Simulation summary

| Crystal | Space group | Theory | Remark | Calculated Eg [eV] | observed |
|---|---|---|---|---|---|
| Zn2AlO2N | Cmc21 | HSE06 hybrid DFT | - | 3.28 | - |
| Y2IrGa3 | Cm | r2SCAN meta-GGA | - | 0.00 | - |
| bismuth tungsten oxide | Aea2 | HSEsol | - | 3.21 | - |
| sodium tellurate(IV) | P-3 | HSE06 hybrid DFT | - | 4.57 | - |
| La3B2N4 | Immm | optB86b-vdW | - | 0.00 | - |
| HgZnSeS | R3m | HSE06 hybrid DFT | - | 1.17 | - |
| Mg2In3CrS8 | R-3m | HSE06 hybrid DFT | - | 2.58 | - |
| ZnPo | F-43m | r2SCAN+rVV10 | without spin-orbit coupling | 0.17 | - |
| SrSi6N8 | Imm2 | r2SCAN meta-GGA | - | 3.70 | band gap 3.6 eV (powder, diffuse reflectance edge) |
| ordered Mg0.2Cd0.8S | I-4 | HSE06+D3 | - | 2.66 | - |
| Ni2Pa3B2N3 | I4/mmm | r2SCAN meta-GGA | - | 0.00 | - |
| Cu2HgSiSe4 | I-42m | r2SCAN+rVV10 | - | 0.22 | - |
| MgFeBr4 | R-3m | r2SCAN+U | - | 2.66 | - |
| K3Cu3Nb2Se8 | C2/c | HSE06 hybrid DFT | - | 2.42 | - |
| GeSi2O6 | C2/c | an optimally tuned hybrid with spin-orbit coupling | - | 8.87 | - |
| Ca3UN4 | I4/mmm | DD-r2SCANH with spin-orbit coupling | - | 2.49 | - |
| AuSiP | R3m | G0W0 with spin-orbit coupling | - | 1.37 | - |
| Er4PtCd | F-43m | r2SCAN meta-GGA | 4f levels left out | 0.00 | - |
| RbCO2N3 | Pm | G0W0 with spin-orbit coupling | - | 7.33 | - |
| Sr9Pb3N2 | P-3m1 | r2SCAN meta-GGA | - | 0.00 | - |
| K3NaSn3Se8 | P4/nbm | r2SCAN+rVV10 | - | 1.84 | K3NaSn3Se8 (tetragonal): band gap 2.2 eV |
| PdIn6Sn2 | C2 | r2SCAN+rVV10 | - | 0.00 | - |
| KCuZrTe3 | P21/m | HSE06 hybrid DFT | - | 0.53 | - |
| Al2(CN2)3 | R-3c | DD-r2SCANH | - | 5.47 | - |
| Ba4ZrN4 | P-1 | HSE06 hybrid DFT | - | 1.81 | - |
| orthorhombic lanthanum orthotantalate | - | G0W0 with spin-orbit coupling | - | 5.41 | - |
| ferrous dititanate | Cmcm | r2SCAN meta-GGA | - | 0.50 | - |
| CoNb3S6 | P6322 | r2SCAN meta-GGA | - | 0.00 | band gap 0 eV (metallic, no gap) |
| AgMg2InTe4 | I-42m | HSE06 with spin-orbit coupling | - | 1.79 | - |
| Rb2PdP2 | Cmcm | HSE06 hybrid DFT | - | 1.80 | - |
| CdAlSbTe | R3m | HSE06 hybrid DFT | - | 1.68 | - |
| Ca2PbSnTe4 | R-3m | HSE06 hybrid DFT | - | 1.73 | - |